TiSi (space group Cmmm), (010) surface, 10.3 Å film by PBEsol -> surface energy 1.40 J/m²
BiSbSe3 (space group R3m) by MS2 (remark: doubtful: it includes the strain energy of another functional's geometry) -> formation energy -0.28 eV per atom
L12 MnNi3 (space group #221) by MACE-MPA-0 (machine-learned potential) -> volume 11.4 Å³ per atom [experimental value: volume 11.60 Å³/atom (diffraction)]
KCaCO3F (space group #187) by LDA -> calculated band gap 4.00 eV
YTaSe6 (space group Pm) by r2SCAN+D3(BJ) -> density 6.568 g/cm³, mean distance to the nearest neighbour 2.577 Å, lattice constant a 5.334 Å, lattice constant b 3.677 Å, lattice constant c 9.644 Å, β of the conventional cell 96.18 °
ZrSiC2 (space group R3m), (11-20) surface, 9.9 Å film by PBE -> ionization potential 3.60 eV
Zr3CN2 (space group #139) by PBE -> volume 12.4 Å³ per atom
Li2PtOsO6 (space group #148), Ta_{Os} center, 1-in-4 replacement by PBE (remark: doubtful) -> substitution energy -6.14 eV
MgCdAlIn3S8 (space group #160) by PET-OMAD-S (machine-learned potential) -> transverse speed of sound in a polycrystal 2.436 km/s, elastic Debye temperature 292.6 K
Ru2Ir, (0001) film, about 13 Å thick ({111} on the underlying cubic axes) by PBEsol -> lattice constant a 2.675 Å, mean distance to the nearest neighbour 2.638 Å, height between the outermost atoms 10.85 Å
GaAl3B2As6 (space group #1) by PBE -> volume 20.2 Å³ per atom
ordered LaMg0.25Zn0.75 (space group #229) by PW91 (remark: doubtful: it includes the strain energy of another functional's geometry) -> energy of mixing from LaZn and LaMg in the Pm-3m structure 21.82 meV/atom
ZrSn3S8 (space group P2/m), sheet, 2 layers by r2SCAN+D3(BJ) -> mean distance to the nearest neighbour 2.563 Å, height between the outermost atoms 8.935 Å, mean spacing of the layers 5.960 Å
Hf2ZrCN2 (space group Fmm2) by PBEsol -> calculated band gap 0.00 eV
In2Al2P3Sb (space group #38) by HSE06@PBE -> calculated band gap 1.23 eV
(111) IrSi2 surface (space group #225), slab thickness = 6.6 Å by PBEsol -> calculated band gap 0.00 eV